[HSE06] K3HWOS4 (Pmn21), Ta_W center, 1/4 substitution: computed max. energy gap near EF = 2.762 eV, computed E_LUMO − E_HOMO = 0.645 eV, total magnetization of the cell = 1 μ_B, largest on-site spin moment = 0.225 μ_B
[HSE06] kesterite-type CZTSe, Mn_Sn center, 1/4 substitution (remark: doubtful: the moment doesn't fit the electron count, so bands are partly filled on this k-mesh): computed max. energy gap near EF = 0.429 eV, computed E_LUMO − E_HOMO = 0.000 eV, total magnetization of the cell = 3.75 μ_B, largest on-site spin moment = 4.319 μ_B; vs measured: undoped Cu2ZnSnSe4 (I-4): band gap = 1.0 eV
[HSE06] Ca4TiN4 (P-1), As_N center (site 2 of 4), 1/16 substitution: computed max. energy gap near EF = 2.172 eV, computed E_LUMO − E_HOMO = 2.172 eV
[DD-PBE0] ordered Mg0.25Hg0.25Zn0.5S (I-42m), Cu_Hg center, 1/4 substitution: computed max. energy gap near EF = 2.061 eV, computed E_LUMO − E_HOMO = 0.000 eV, largest on-site spin moment = 0.352 μ_B
[HSE06] K2NiF4-type dicalcium silicate, Cu_Ca center, 1/10 substitution: computed max. energy gap near EF = 3.395 eV, computed E_LUMO − E_HOMO = 2.449 eV, total magnetization of the cell = 1 μ_B, largest on-site spin moment = 0.687 μ_B
[HSE06] Rb2PdH6 (Fm-3m), Rb_i^× center, simulation box of 36 atoms: computed max. energy gap near EF = 4.035 eV, computed E_LUMO − E_HOMO = 0.000 eV
[HISS] rhombohedral barium bismuthate (R-3): computed max. energy gap near EF = 1.552 eV, computed E_LUMO − E_HOMO = 1.552 eV
[HSE06+D3(BJ)] diindium pentatelluride (In2Te5) (C2/m): computed max. energy gap near EF = 1.118 eV, computed E_LUMO − E_HOMO = 1.118 eV
[DD-PBE0] zinc silicate-II, Cr_Zn center, 1/12 substitution: computed max. energy gap near EF = 3.798 eV, computed E_LUMO − E_HOMO = 3.798 eV, total magnetization of the cell = 4 μ_B, largest on-site spin moment = 3.301 μ_B; vs measured: undoped Zn2SiO4 (willemite, R-3): band gap = 5.4 eV
[CAM-B3LYP] barium bromide (BaBr2) (P31m), H_i^× center, simulation box of 27 atoms: computed max. energy gap near EF = 5.550 eV, computed E_LUMO − E_HOMO = 5.550 eV, total magnetization of the cell = 1 μ_B, largest on-site spin moment = 0.264 μ_B
[r²SCAN] Cd2ZnTe3 (Cc): computed max. energy gap near EF = 1.314 eV, computed E_LUMO − E_HOMO = 1.314 eV
[PBEsol] CaMgRuH6 (F-43m), Sc_Mg center, 1/8 substitution: computed max. energy gap near EF = 2.501 eV, computed E_LUMO − E_HOMO = 0.000 eV
[PBEsol] InGa6N7 (R3), V_N^× center (site 3 of 3), simulation box of 28 atoms: computed max. energy gap near EF = 1.955 eV, computed E_LUMO − E_HOMO = 0.000 eV
[WC] ordered Sc0.5In0.5N (C2/c), Sc_In^× center, simulation box of 32 atoms: computed max. energy gap near EF = 1.443 eV, computed E_LUMO − E_HOMO = 1.443 eV
[r²SCAN+rVV10] MgSc2GeO6 (R3), Y_Sc center (site 1 of 2), 1/14 substitution (remark: doubtful: the cell isn't fully relaxed): computed max. energy gap near EF = 5.063 eV, computed E_LUMO − E_HOMO = 5.063 eV
[AK13] RbAuZnS2 (Cmme), Au_S^× center, simulation box of 30 atoms: computed max. energy gap near EF = 1.227 eV, computed E_LUMO − E_HOMO = 0.000 eV
[optB86b-vdW] Al7P3As4 (P1), Sb_As center (site 4 of 4), 1/8 substitution: computed max. energy gap near EF = 1.217 eV, computed E_LUMO − E_HOMO = 1.217 eV
[HSE06] Mg2Pb2SnS5 (R3m), V_Pb^× center (site 1 of 2), simulation box of 30 atoms: computed max. energy gap near EF = 1.754 eV, computed E_LUMO − E_HOMO = 1.754 eV
[HISS] Ca2MnSbO6 (P21/m), Pt substituting for Mn, 1 in 4 (remark: not the ground state; doubtful: the cell isn't fully relaxed): computed max. energy gap near EF = 0.559 eV, computed E_LUMO − E_HOMO = 0.000 eV, total magnetization of the cell = 13 μ_B, largest on-site spin moment = 3.901 μ_B
[HSE06] CoTeMoO6, V_Co^× center in a sheet, simulation box of 36 atoms (remark: not the ground state; doubtful): computed max. energy gap near EF = 1.444 eV
[rMS-RPBEl] InGa5AlAs7 (R3m), F_i^× center, simulation box of 42 atoms: computed max. energy gap near EF = 0.381 eV, computed E_LUMO − E_HOMO = 0.000 eV
[HSE06] KAgZrF6 (P312), Ag_i^× center, simulation box of 27 atoms: computed max. energy gap near EF = 2.736 eV, computed E_LUMO − E_HOMO = 0.934 eV, total magnetization of the cell = 1 μ_B, largest on-site spin moment = 0.136 μ_B
[LDA] MgZn5S5Se (Cm), S_i^× center, simulation box of 36 atoms: computed max. energy gap near EF = 1.402 eV, computed E_LUMO − E_HOMO = 1.402 eV
[optB88-vdW] magnesium sesquicarbide (Mg2C3) (C2/m): computed max. energy gap near EF = 1.668 eV, computed E_LUMO − E_HOMO = 1.668 eV